DFT results

| compound | space group | system | lab value | functional | result |
|---|---|---|---|---|---|
| Al2 N5 Sc3 | C2/m | - | - | DFT-PBEsol | crystal density 4.267 g/cm³; mean nearest-neighbor separation 2.113 Å; lattice parameter a 10.07 Å; cell length b 3.046 Å; unit-cell parameter c 7.486 Å; cell angle beta (conventional cell) 118.7 ° |
| Mo2 Nb3 Rh1 | P4/mmm | - | - | DFT-r2SCAN | crystal density 9.630 g/cm³; mean nearest-neighbor separation 2.757 Å; lattice parameter a 3.219 Å; unit-cell parameter c 9.547 Å; average distance from the Nb site to its 14 nearest neighbors 2.961 Å |
| Pt1 Y2 Zn1 | Amm2 | - | - | DFT-r2SCAN | crystal density 8.023 g/cm³; mean nearest-neighbor separation 2.855 Å; lattice parameter a 4.438 Å; cell length b 3.830 Å; unit-cell parameter c 10.68 Å; average distance from the Zn site to its 9 nearest neighbors 2.947 Å |
| As1 Li1 O4 Zn1 | I-4 | - | - | DFT-r2SCAN | crystal density 3.904 g/cm³; mean nearest-neighbor separation 1.780 Å; lattice parameter a 4.795 Å; unit-cell parameter c 7.817 Å; average distance from the As site to its 4 nearest neighbors 1.701 Å |
| Mg2 S2 Sc2 Se3 | P-3m1 | - | - | HSE06+D3 | crystal density 3.292 g/cm³; mean nearest-neighbor separation 2.506 Å; lattice parameter a 3.983 Å; unit-cell parameter c 16.14 Å; average distance from the Sc site to its 4 nearest neighbors 2.519 Å |
| Ti2RuAl | Immm | - | - | DFT-r2SCAN | crystal density 6.107 g/cm³; mean nearest-neighbor separation 2.563 Å; lattice parameter a 3.183 Å; cell length b 4.431 Å; unit-cell parameter c 8.628 Å; average distance from the Ti site to its 14 nearest neighbors 2.896 Å |
| As2 Ca1 Ge1 O8 | C2/m | - | - | DFT-r2SCAN | crystal density 4.358 g/cm³; lattice parameter a 7.885 Å; cell length b 5.367 Å; unit-cell parameter c 7.038 Å; cell angle beta (conventional cell) 92.28 °; average distance from the Ca site to its 10 nearest neighbors 2.731 Å |
| Li1 S2 | P2_1/c | - | - | DFT-HSE06 | crystal density 1.927 g/cm³; mean nearest-neighbor separation 2.136 Å; lattice parameter a 5.927 Å; cell length b 6.131 Å; unit-cell parameter c 8.748 Å; cell angle beta (conventional cell) 129.6 ° |
| Ba2 I2 Mg1 Te2 | I4/mmm | - | - | DFT-r2SCAN | crystal density 4.750 g/cm³; mean nearest-neighbor separation 3.139 Å; lattice parameter a 5.624 Å; unit-cell parameter c 17.86 Å; average distance from the Te site to its 2 nearest neighbors 2.812 Å |
| Mo5 W3 | P4mm | - | - | DFT-r2SCAN | crystal density 13.61 g/cm³; mean nearest-neighbor separation 2.732 Å; lattice parameter a 3.157 Å; unit-cell parameter c 12.63 Å; W-site bond distance averaged over the first neighbor shell 2.877 Å |
| Ga1 Li2 S4 Tl1 | I-4 | - | - | DFT-r2SCAN | crystal density 3.957 g/cm³; mean nearest-neighbor separation 2.354 Å; lattice parameter a 5.656 Å; unit-cell parameter c 10.92 Å; average distance from the S site to its 4 nearest neighbors 2.425 Å |
| Al1 Ga1 Pt2 | I4/mmm | - | - | DFT-r2SCAN | crystal density 13.85 g/cm³; mean nearest-neighbor separation 2.667 Å; lattice parameter a 4.355 Å; unit-cell parameter c 6.158 Å; average distance from the Al site to its 12 nearest neighbors 2.804 Å |
| Lu2RhNi3 | R-3m | - | - | DFT-r2SCAN | crystal density 11.59 g/cm³; mean nearest-neighbor separation 2.633 Å; lattice parameter a 4.943 Å; unit-cell parameter c 12.77 Å; average distance from the Rh site to its 6 nearest neighbors 2.562 Å |
| Au1 Pd1 Sn1 | I4mm | - | - | DFT-PBEsol | crystal density 13.13 g/cm³; mean nearest-neighbor separation 2.787 Å; lattice parameter a 3.558 Å; unit-cell parameter c 8.438 Å; average distance from the Pd site to its 10 nearest neighbors 2.864 Å |
| Cd1 O6 Sn2 Sr1 | R3 | - | - | DFT-r2SCAN | crystal density 6.369 g/cm³; mean nearest-neighbor separation 2.119 Å; lattice parameter a 5.557 Å; unit-cell parameter c 15.60 Å; mean interatomic distance between cadmium and its 6 nearest neighbouring atoms 2.373 Å; mean interatomic distance between strontium and its 6 nearest neighbouring atoms 2.518 Å |
| YPtP | P-6m2 | - | - | DFT-r2SCAN | crystal density 9.164 g/cm³; mean nearest-neighbor separation 2.604 Å; lattice parameter a 4.104 Å; unit-cell parameter c 3.913 Å; average distance from the Y site to its 12 nearest neighbors 3.073 Å |
| infinite-layer CaFeO2 | P4/mmm | - | a = 3.891, c = 3.354 Å (diffraction) | DFT-r2SCAN | crystal density 4.484 g/cm³; mean nearest-neighbor separation 2.076 Å; lattice parameter a 3.869 Å; unit-cell parameter c 3.164 Å; average distance from the Fe site to its 4 nearest neighbors 1.935 Å |
| In1 La2 Sn1 | P4/mmm | - | - | DFT-r2SCAN | crystal density 6.939 g/cm³; mean nearest-neighbor separation 3.304 Å; lattice parameter a 4.228 Å; unit-cell parameter c 6.845 Å; average distance from the Sn site to its 8 nearest neighbors 3.391 Å |
| Ag1 In1 O4 Sn1 | I-4 | - | - | DFT-r2SCAN | crystal density 5.285 g/cm³; mean nearest-neighbor separation 2.029 Å; lattice parameter a 5.466 Å; unit-cell parameter c 8.527 Å; average distance from the In site to its 4 nearest neighbors 2.052 Å |
| S1 Se1 Zn2 | Cm | - | - | DFT-r2SCAN | crystal density 4.754 g/cm³; mean nearest-neighbor separation 2.364 Å; lattice parameter a 6.760 Å; cell length b 11.70 Å; unit-cell parameter c 6.405 Å; cell angle beta (conventional cell) 90.00 ° |
| Au5 Ca1 Zn1 | I-4m2 | - | - | DFT-PBEsol | crystal density 14.03 g/cm³; mean nearest-neighbor separation 2.761 Å; lattice parameter a 7.014 Å; unit-cell parameter c 5.244 Å; average distance from the Ca site to its 12 nearest neighbors 3.182 Å |
| As3 P1 Zr8 | I4mm | - | - | DFT-r2SCAN | crystal density 6.992 g/cm³; mean nearest-neighbor separation 2.773 Å; lattice parameter a 5.517 Å; unit-cell parameter c 15.38 Å; mean interatomic distance between arsenic and its 9 nearest neighbouring atoms 2.853 Å; mean interatomic distance between phosphorus and its 9 nearest neighbouring atoms 2.829 Å |
| Hf1 Pt1 S8 Sn2 | C2/m | - | - | DFT-r2SCAN | crystal density 5.269 g/cm³; mean nearest-neighbor separation 2.468 Å; lattice parameter a 12.51 Å; cell length b 7.389 Å; unit-cell parameter c 7.120 Å; cell angle beta (conventional cell) 123.8 ° |
| Cd2 S1 Se1 | P3m1 | superlattice with 1/1 periodicity | - | DFT-r2SCAN | crystal density 5.147 g/cm³; mean nearest-neighbor separation 2.574 Å; lattice parameter a 4.249 Å; unit-cell parameter c 6.930 Å; mean interatomic distance between sulfur and its 4 nearest neighbouring atoms 2.566 Å; mean interatomic distance between selenium and its 4 nearest neighbouring atoms 2.639 Å |